Formula  Space group  System  observed  Theory  Remark  Result
NiCu<sub>4</sub>(1 1 0)  No. 87  4.0 Å film  -  HSE06  doubtful  near-Fermi-level density of states (DOS, window half-width ≈ 0.2 eV) 0.347 states/eV per atom
W<sub>2</sub>TiMoSe<sub>8</sub>  No. 25  phosphorus dopant on a selenium site (next to 1 Ti and 2 W), 1 in 16  -  r²SCAN+rVV10  doubtful: the average over energy may be far from the value at the Fermi level itself, and can even change the other way  near-Fermi-level density of states (DOS, window half-width ≈ 0.4 eV) 0.304 states/eV per atom
Nb<sub>5</sub>Se<sub>4</sub>  No. 87  lanthanum dopant on a niobium site (7-fold site), 1 in 15  -  r²SCAN+SOC  -  near-Fermi-level density of states (DOS, window half-width ≈ 0.4 eV) 0.511 states/eV per atom
Ge<sub>5</sub>Si<sub>9</sub>C<sub>2</sub>  No. 6  -  -  r²SCAN  -  lattice constant a 6.432 Å; b-axis lattice constant 3.719 Å; c 12.31 Å
BaCdOS  -  (11-20)-oriented slab, about 8 Å thick (on the ordered crystal's own axes), with Pb for the outermost Ba  -  HISS+SOC  -  calculated band-gap energy 3.8 eV
Rh2CuSi  P4/mmm  Ga substituting for Si, 1 in 8  -  HSE06  -  near-Fermi-level density of states (DOS, window half-width ≈ 0.4 eV) 0.310 states/eV per atom
Nb<sub>2</sub>Pd(1 0 0)  No. 69  9.0 Å film  -  HSE06  doubtful: it includes the strain energy of another functional's geometry  surface energy 2.4 J m⁻²
LiMnPO<sub>5</sub>  No. 2  nitrogen dopant on a phosphorus site, 1 in 4  -  r²SCAN  -  net spin magnetization integrated over the cell 0.000 Bohr magnetons; maximum spin magnetic moment on a single atom 2.417 Bohr magnetons
MgZnTe<sub>2</sub>(0 1 0)  No. 33  4.4 Å film  -  PBEsol+D3(BJ)  -  electron affinity (EA) 2.7 eV
K<sub>2</sub>WO<sub>3</sub>S  No. 2  tantalum dopant on a tungsten site, 1 in 4  -  LDA  -  calculated largest eigenvalue gap in the neighborhood of the Fermi level 2.559 eV; calculated energy gap between occupied and unoccupied states 0.491 eV
Pt8Au  I4/mmm  neutral Pt vacancy (next to 2 Au and 10 Pt), 27-atom cell, Pt-rich  -  r²SCAN  -  ΔE<sub>f</sub> 0.6 eV
post-perovskite NaZnF3  Cmcm  neutral Zn-on-Na antisite, 30-atom cell, from the pure elements  -  r²SCAN  -  ΔE<sub>f</sub> 4.3 eV
TaNb14Sn  P4/mmm  neutral Ta-on-Nb antisite (site 2 of 5), 32-atom cell  -  TM  -  near-Fermi-level density of states (DOS, window half-width ≈ 0.4 eV) 1.162 states/eV per atom
α-PbO2-type germanium oxide  No. 60  -  GeO2 (P42/mnm): volume 9.26 Å³/atom (diffraction)  r²SCAN  -  cell volume per atom 9 A^3/atom
double perovskite La<sub>2</sub>NiTiO<sub>6</sub>  -  -  -  r²SCAN+rVV10  -  net spin moment 0.2 μ_B/atom
ZrAgZn<sub>2</sub>  No. 225  magnesium dopant on a zinc site, 1 in 16  -  PBEsol  -  near-Fermi-level density of states (DOS, window half-width ≈ 0.4 eV) 0.424 states/eV per atom
Sc<sub>4</sub>RuRh<sub>2</sub>Sn  No. 166  neutral scandium-on-ruthenium antisite, 32-atom cell  -  r²SCAN  -  near-Fermi-level density of states (DOS, window half-width ≈ 0.4 eV) 0.584 states/eV per atom
Ti<sub>3</sub>IrO(1 1 0)  No. 63  8.6 Å film  -  HSE12s  doubtful: the cells may differ in a second way, such as a distortion that only some of them made, so their differences needn't come from the stated change  vacuum work function 3.0 eV
Zr<sub>4</sub>RuPt<sub>3</sub>Ge<sub>4</sub>  No. 6  -  -  PET-OMat-S (machine-learned potential)  -  cell volume per atom 17 A^3/atom
Ti2Pt9Pd  P4/mmm  Co substituting for Pt (site 3 of 4), 1 in 18  -  LDA  doubtful: it includes the strain energy of another functional's geometry  substitution energy 0.7 eV
ScHf<sub>4</sub>N<sub>4</sub>  No. 87  neutral scandium vacancy, 36-atom cell  -  r²SCAN  -  average nearest-neighbor outward relaxation at the defect site 0.071 Å; maximum change in position of a host atom 0.072 Å
Hf<sub>3</sub>Zr<sub>3</sub>C<sub>2</sub>N<sub>4</sub>  No. 156  -  -  HSE06  -  near-Fermi-level density of states (DOS, window half-width ≈ 0.4 eV) 0.221 states/eV per atom
SrMg<sub>2</sub>Pt  No. 63  -  -  PBEsol  -  calculated band-gap energy 0.0 eV
HgZn<sub>4</sub>Te<sub>5</sub>(11-20)  No. 160  4.4 Å film  -  PET-OMAD-S (machine-learned potential)  -  surface energy 0.2 J m⁻²